Simulation summary

At the r²SCAN level, Ag3CuAl8 in C222 (+0.8% biaxial strain in the (001) plane) shows an atomic volume of 16.8 Å^3/atom.

According to MACE-MPA-0 (machine-learned potential), Ge2Si3O10 in C2, #5 has an atomic volume of 22.1 Å^3/atom.

At the PW91 level, D022 niobium trialuminide (+2.4% [001] uniaxial strain) shows an atomic volume of 16.4 Å^3/atom.

In experiments on unstrained LiOH (P4/nmm), the volume is 9.08 Å³/atom (diffraction). At the LDA level, LiOH in P4/nmm (+1% biaxial strain in the (001) plane) shows an atomic volume of 8.0 Å^3/atom.